First-principles data

compound  symmetry  system  functional  remark  mean atomic volume [Å³/atom]  measured
NiNb  P4/nmm  -  PET-OMat-S (machine-learned potential)  -  14.7  -
CrGa<sub>2</sub>N<sub>3</sub>  C2/m  -  PET-OMat-S (machine-learned potential)  -  9.6  -
CSi<sub>2</sub>  C2/m  -  GGA-PBEsol  -  13.2  -
stannite SnZnCu<sub>2</sub>Se<sub>4</sub>  -  -2.4% uniaxial strain along [110]  vdW-DF-C09  -  23.5  unstrained SnZnCu2Se4 (I-42m): volume = 22.93 Å³/atom (diffraction)
PtS<sub>2</sub>  R-3m  -2.4% biaxial strain in the (0001) plane  rev-vdW-DF2  -  18.9  unstrained PtS2 (P-3m1): volume = 18.26 Å³/atom (diffraction)
ordered Ag<sub>2</sub>ZnSiSe<sub>1.5</sub>S<sub>2.5</sub>  P1  +1.5% uniaxial strain along [100]  PET-OMAD-S (machine-learned potential)  -  21.5  -
GaAl2P2Sb  I-4m2  -  TM  -  22.9  -
MgInGaO4  R3m  -3% biaxial strain in the (0001) plane  r²SCAN  -  11.3  -
Ga3Al3N2Sb4  P3m1  -  r²SCAN  -  22.9  -
AgAu<sub>5</sub>  Cmmm  -1% uniaxial strain along [010]  HSE06  -  17.5  -
ZnHfF6  R-3  -  GGA-PBEsol  -  15.9  -
CuSiO<sub>3</sub>  Pmma  -1% biaxial strain in the (001) plane  rVV10  not the ground state  11.7  unstrained CuSiO3 (R-3): volume = 15.50 Å³/atom (diffraction)